Calculated properties

SevenNet-0 (machine-learned potential) run on tetragonal TaSi2 [No. 139] finished: V/N = 15.0 Å³ per atom [experiment: TaSi2 (P6422): volume = 14.47 Å³/atom (diffraction)]
DFT-PBE run on Ir3Te5Se [Cm], -1.6% biaxial strain in the (010) plane finished: V/N = 23.3 Å³ per atom
LAK run on tetragonal HfGeSi2O8 [No. 119] finished: V/N = 10.1 Å³ per atom
MACE-MPA-0 (machine-learned potential) run on orthorhombic ordered Hf0.25Zr0.5Ti0.25O2 [No. 21] finished: V/N = 14.0 Å³ per atom